Simulation summary

V3GeN [Cmcm], ε_biax = +2.4% in the (001) plane by CHGNet 0.3.0 (machine-learned potential) -> average volume per atom 12.2 Å^3/atom
Ca5Bi2O2 [P4/mmm], ε_biax = +1.2% in the (001) plane by r²SCAN -> average volume per atom 24.7 Å^3/atom
PbZn4Te5 [I-4m2] by MS0 -> average volume per atom 31.4 Å^3/atom
Ti6GaSi [P-6m2] by r²SCAN -> average volume per atom 15.8 Å^3/atom
HfSi5N8 [I-4], ε_biax = +2% in the (001) plane by HSE -> average volume per atom 10.5 Å^3/atom
InGaN2 [R-3m] by r2SCAN0 -> average volume per atom 10.8 Å^3/atom
Cl (elemental chlorine) [Pbca], P = 4 GPa by DFT-LDA -> average volume per atom 19.1 Å^3/atom; vs expt.: Cl (Cmce) at ambient pressure: volume 27.53 Å³/atom (22 K, diffraction)
LaZnGeI [R-3m], ε_biax = +2.4% in the (0001) plane by r2SCAN+D3(BJ) -> average volume per atom 29.9 Å^3/atom